Computed values

CuNiCoS4 in Imma
functional: r²SCAN
remark: metallic, and in good metals electrons carry most of the heat
K/μ: 2.27
longitudinal elastic wave velocity (vl): 6.24 km s⁻¹
transverse wave speed cT: 3.29 km s⁻¹
average sound speed v_avg: 3.68 km s⁻¹
Debye characteristic temperature: 442 K
κph,min: 1.2 W/(m·K)

Mg12AgIn3 in P4/mmm
functional: r²SCAN
remark: metallic, and in good metals electrons carry most of the heat
K/μ: 2.00
longitudinal elastic wave velocity (vl): 4.64 km s⁻¹
transverse wave speed cT: 2.54 km s⁻¹
average sound speed v_avg: 2.84 km s⁻¹
Debye characteristic temperature: 303 K
κph,min: 0.70 W/(m·K)

BaCuSe₂ in No. 129
functional: r2SCAN+rVV10
remark: metallic, and in good metals electrons carry most of the heat
K/μ: 2.57
longitudinal elastic wave velocity (vl): 3.68 km s⁻¹
transverse wave speed cT: 1.86 km s⁻¹
average sound speed v_avg: 2.09 km s⁻¹
Debye characteristic temperature: 212 K
κph,min: 0.48 W/(m·K)

SrAlGe in No. 194
functional: r²SCAN
remark: metallic, and in good metals electrons carry most of the heat
K/μ: 1.30
longitudinal elastic wave velocity (vl): 4.98 km s⁻¹
transverse wave speed cT: 3.07 km s⁻¹
average sound speed v_avg: 3.38 km s⁻¹
Debye characteristic temperature: 342 K
κph,min: 0.71 W/(m·K)
measured: SrAlGe (P-6m2): Debye temperature = 215 K (polycrystal, calorimetric, T^3 term of normal-state low-temperature heat capacity)

K₃TaTeSe₃ in No. 160
functional: r2SCAN+rVV10
K/μ: 2.26
longitudinal elastic wave velocity (vl): 2.66 km s⁻¹
transverse wave speed cT: 1.40 km s⁻¹
average sound speed v_avg: 1.57 km s⁻¹
Debye characteristic temperature: 145 K
κph,min: 0.29 W/(m·K)

MgMo₂Rh₃ in No. 123
functional: r²SCAN
remark: metallic, and in good metals electrons carry most of the heat
K/μ: 1.86
longitudinal elastic wave velocity (vl): 5.97 km s⁻¹
transverse wave speed cT: 3.34 km s⁻¹
average sound speed v_avg: 3.72 km s⁻¹
Debye characteristic temperature: 453 K
κph,min: 1.2 W/(m·K)

La₅ScAg₆ in No. 71
functional: r²SCAN
remark: metallic, and in good metals electrons carry most of the heat
K/μ: 3.37
longitudinal elastic wave velocity (vl): 3.24 km s⁻¹
transverse wave speed cT: 1.50 km s⁻¹
average sound speed v_avg: 1.69 km s⁻¹
Debye characteristic temperature: 169 K
κph,min: 0.39 W/(m·K)

Na₃InCl₆ in No. 163
functional: r2SCAN+rVV10
K/μ: 2.55
longitudinal elastic wave velocity (vl): 3.64 km s⁻¹
transverse wave speed cT: 1.85 km s⁻¹
average sound speed v_avg: 2.07 km s⁻¹
Debye characteristic temperature: 211 K
κph,min: 0.48 W/(m·K)

CsBe₂F₅ in No. 213
functional: r²SCAN
K/μ: 2.42
longitudinal elastic wave velocity (vl): 3.44 km s⁻¹
transverse wave speed cT: 1.78 km s⁻¹
average sound speed v_avg: 1.99 km s⁻¹
Debye characteristic temperature: 238 K
κph,min: 0.63 W/(m·K)

C₁₀H₅Cl₂NO₂ in No. 2
functional: r2SCAN+rVV10
K/μ: 2.15
longitudinal elastic wave velocity (vl): 3.51 km s⁻¹
transverse wave speed cT: 1.88 km s⁻¹
average sound speed v_avg: 2.10 km s⁻¹
Debye characteristic temperature: 281 K
κph,min: 0.82 W/(m·K)

MnRh₄Ir in No. 65
functional: r²SCAN
remark: metallic, and in good metals electrons carry most of the heat
K/μ: 1.73
longitudinal elastic wave velocity (vl): 5.79 km s⁻¹
transverse wave speed cT: 3.30 km s⁻¹
average sound speed v_avg: 3.67 km s⁻¹
Debye characteristic temperature: 456 K
κph,min: 1.2 W/(m·K)

Sc₉HfIn₂ in No. 123
functional: r²SCAN
remark: metallic, and in good metals electrons carry most of the heat
K/μ: 1.61
longitudinal elastic wave velocity (vl): 4.98 km s⁻¹
transverse wave speed cT: 2.90 km s⁻¹
average sound speed v_avg: 3.22 km s⁻¹
Debye characteristic temperature: 334 K
κph,min: 0.73 W/(m·K)

Sc₂Rh₃Ga in No. 164
functional: r²SCAN
remark: metallic, and in good metals electrons carry most of the heat
K/μ: 2.23
longitudinal elastic wave velocity (vl): 5.65 km s⁻¹
transverse wave speed cT: 3.00 km s⁻¹
average sound speed v_avg: 3.35 km s⁻¹
Debye characteristic temperature: 401 K
κph,min: 1.0 W/(m·K)

ScInAl in P-6m2
functional: r²SCAN
remark: metallic, and in good metals electrons carry most of the heat
K/μ: 1.60
longitudinal elastic wave velocity (vl): 5.37 km s⁻¹
transverse wave speed cT: 3.14 km s⁻¹
average sound speed v_avg: 3.48 km s⁻¹
Debye characteristic temperature: 379 K
κph,min: 0.87 W/(m·K)

Y₂MnIr₃P₄ in No. 115
functional: r²SCAN
remark: metallic, and in good metals electrons carry most of the heat
K/μ: 2.96
longitudinal elastic wave velocity (vl): 4.97 km s⁻¹
transverse wave speed cT: 2.40 km s⁻¹
average sound speed v_avg: 2.70 km s⁻¹
Debye characteristic temperature: 317 K
κph,min: 0.85 W/(m·K)

C₂H₁₀CeCl₃O₃ in No. 2
functional: r2SCAN+rVV10
K/μ: 2.49
longitudinal elastic wave velocity (vl): 3.44 km s⁻¹
transverse wave speed cT: 1.76 km s⁻¹
average sound speed v_avg: 1.97 km s⁻¹
Debye characteristic temperature: 257 K
κph,min: 0.74 W/(m·K)

Sr₂CaGe₂ in No. 127
functional: r²SCAN
remark: metallic, and in good metals electrons carry most of the heat
K/μ: 1.45
longitudinal elastic wave velocity (vl): 4.29 km s⁻¹
transverse wave speed cT: 2.57 km s⁻¹
average sound speed v_avg: 2.85 km s⁻¹
Debye characteristic temperature: 271 K
κph,min: 0.54 W/(m·K)

YCu₃Si₂ in No. 12
functional: r²SCAN
remark: metallic, and in good metals electrons carry most of the heat
K/μ: 2.04
longitudinal elastic wave velocity (vl): 5.78 km s⁻¹
transverse wave speed cT: 3.15 km s⁻¹
average sound speed v_avg: 3.51 km s⁻¹
Debye characteristic temperature: 423 K
κph,min: 1.1 W/(m·K)

NbW₂Mo in No. 71
functional: r²SCAN
remark: metallic, and in good metals electrons carry most of the heat
K/μ: 2.22
longitudinal elastic wave velocity (vl): 5.53 km s⁻¹
transverse wave speed cT: 2.94 km s⁻¹
average sound speed v_avg: 3.28 km s⁻¹
Debye characteristic temperature: 385 K
κph,min: 0.99 W/(m·K)

ScPdAgIn in No. 216
functional: r²SCAN
remark: metallic, and in good metals electrons carry most of the heat
K/μ: 3.30
longitudinal elastic wave velocity (vl): 4.32 km s⁻¹
transverse wave speed cT: 2.01 km s⁻¹
average sound speed v_avg: 2.26 km s⁻¹
Debye characteristic temperature: 256 K
κph,min: 0.67 W/(m·K)

BaLaNiNbO₆ in No. 1
functional: r2SCAN+U
K/μ: 2.13
longitudinal elastic wave velocity (vl): 6.08 km s⁻¹
transverse wave speed cT: 3.27 km s⁻¹
average sound speed v_avg: 3.65 km s⁻¹
Debye characteristic temperature: 462 K
κph,min: 1.3 W/(m·K)

DyCo4B4 in P42/nmc
functional: r²SCAN
remark: metallic, and in good metals electrons carry most of the heat
K/μ: 2.01
longitudinal elastic wave velocity (vl): 6.81 km s⁻¹
transverse wave speed cT: 3.72 km s⁻¹
average sound speed v_avg: 4.15 km s⁻¹
Debye characteristic temperature: 582 K
κph,min: 1.8 W/(m·K)

HfTaSi₂As₂ in No. 99
functional: r²SCAN
remark: metallic, and in good metals electrons carry most of the heat
K/μ: 1.54
longitudinal elastic wave velocity (vl): 5.48 km s⁻¹
transverse wave speed cT: 3.23 km s⁻¹
average sound speed v_avg: 3.58 km s⁻¹
Debye characteristic temperature: 416 K
κph,min: 1.0 W/(m·K)

Ti₄ZnSi₇ in No. 119
functional: r²SCAN
remark: metallic, and in good metals electrons carry most of the heat
K/μ: 1.25
longitudinal elastic wave velocity (vl): 7.97 km s⁻¹
transverse wave speed cT: 4.96 km s⁻¹
average sound speed v_avg: 5.47 km s⁻¹
Debye characteristic temperature: 670 K
κph,min: 1.7 W/(m·K)